Calculated properties

formula  space group  case  theory  remark  result  lab value
Co3 Ni1 Ru4  P4/mmm  on the lattice of Fe4Co3Ni  DFT (PBE)  -  density of states within about 0.2 eV of the Fermi level 1.526 states/eV per atom; spin polarisation near the Fermi level -45.50 %; largest spin moment on one atom 1.438 μB  -
cubic GaN  -  -  DFT (PBE)  -  mean electronic relative permittivity 6.156  electronic permittivity = 5.35 (zinc blende, single crystal, 300 K)
Bi2 Sb2 Se3 Te3  Cm  +3.38% shear strain between [001] and [010]  PET-OMAD-S+D3(BJ) (machine-learned potential)  -  energy relative to the unstrained cell 2.347 meV/atom; shear stress 0.790 GPa  -
BaSr2Ti3O9  P4/mmm  -  DFT (PBE)  -  volume 13 Å³ per atom  -
As5 Ga1 In5 Sb1  Cm  -  MACE-MPA-0 (machine-learned potential)  -  elastic Debye temperature 218.8 K  -
La1 O6 Rb1 Sr1 Te1  F-43m  -0.8% biaxial strain in the (111) plane  PET-OMAD-S (machine-learned potential)  doubtful: the cells may differ in a second way, such as a distortion that only some of them made, so their differences needn't come from the stated change  volume 17 Å³ per atom  -
Mg3ZnO4  Pm-3m  +1% uniaxial strain along [110], other dimensions held  PBE+U  -  computed band gap 2.4 eV  -
Al1 Ba1 Si1  P-6m2  -  PET-MAD-S 1.6 (machine-learned potential)  without LO-TO splitting  highest zone-center phonon 418 cm⁻¹  -
Hg1 S1 Se1 Zn1  P3m1  +1% biaxial strain in the (11-20) plane, other dimensions held  Stillinger-Weber (force field)  -  energy relative to the unstrained cell 2.307 meV/atom; mean in-plane stress, positive in tension 1.534 GPa  -
cubic CrN  -  -  DFT (PBE)  not the ground state  elastic constant C12 113.4 GPa; elastic constant C44 89.01 GPa; largest spin moment on one atom 2.414 μB; Poisson's ratio (Hill average) 0.279; longitudinal speed of sound in a polycrystal 7.407 km/s; transverse speed of sound in a polycrystal 4.100 km/s  ordered moment = 2.4 μB (for Cr, in the orthorhombic phase below the Néel point, by neutron diffraction); CrN (Fm-3m): Poisson's ratio = 0.22 (film)
alpha′-CoFe  -  at 5 GPa  DFT (PBEsol)  -  volume 11 Å³ per atom  CoFe (Pm-3m) at ambient pressure: volume = 11.66 Å³/atom (diffraction)
S2 W1  -  two-dimensional crystal, +1.5% biaxial strain in its plane  Stillinger-Weber (force field)  without LO-TO splitting  highest zone-center phonon 487 cm⁻¹  -
RbAgIn2Br8  P-1  at 1 GPa  DFT (PBE)  -  electron effective mass 0.37 electron masses  -
Co2 Ta1  Fd-3m  +1% biaxial strain in the (111) plane  DFT (PBEsol)  -  volume 12 Å³ per atom  unstrained Co2 Ta1 (Fd-3m): volume = 12.59 Å³/atom (diffraction)
Li2SiO3  Cmc21  -  DFT (PBEsol)  -  volume 10 Å³ per atom  volume = 9.84 Å³/atom (diffraction)
Ge2 Pb8 Si1 Sn1  I4/mmm  -  DFT-LDA  -  formation energy 0.2 eV per atom  -
ordered Mg0.4Zn0.6O  Imm2  +3% biaxial strain in the (010) plane  r2SCAN meta-GGA  -  computed band gap 1.9 eV  Mg0.4Zn0.6O (alloy, wurtzite, P63mc): optical gap = 4.35 eV (film, 298 K, approximate, excitonic absorption edge, barrier layers, optical transmittance)
Ge2 O8 Sn1 Ti1  Cmmm  -  SevenNet-0 (machine-learned potential)  -  formation energy -2.0 eV per atom  -
Al1 Mn2 Zn1  P4/mmm  +0.75% shear strain between [110] and [001]  DFT (PBEsol)  -  mean distance to the nearest neighbour 2.577 Å; shortest distance from Mn to its first shell of neighbours 2.576 Å; longest distance from Mn to its first shell of neighbours 2.711 Å  -
Al1 Cu6 Ir1  R-3m  -  r2SCAN meta-GGA  -  lattice constant a 4.092 Å; lattice constant c 20.21 Å; density 10.21 g/cm³; mean distance to the nearest neighbour 2.484 Å; shortest distance from Ir to its first shell of neighbours 2.530 Å; longest distance from Ir to its first shell of neighbours 2.880 Å  -
CuPt-ordered InGaAs2  R3m  -  DFT-LDA  -  formation energy -0.2 eV per atom  -
Bi1 Ge1 Te2  P2/m  P2/m order with 67% unlike pairs  DFT (PBE)  -  density of states within about 0.4 eV of the Fermi level 0.542 states/eV per atom; energy relative to the R-3m order 27.48 meV/atom  -
B3 C1 Nb3 Ta1  R3m  -  MACE-MPA-0 (machine-learned potential)  -  lowest optical phonon at the zone centre (negative if imaginary) 116.4 cm⁻¹  -
LaYSc2O6  I-42m  -  DFT (PBEsol)  -  volume 13 Å³ per atom  -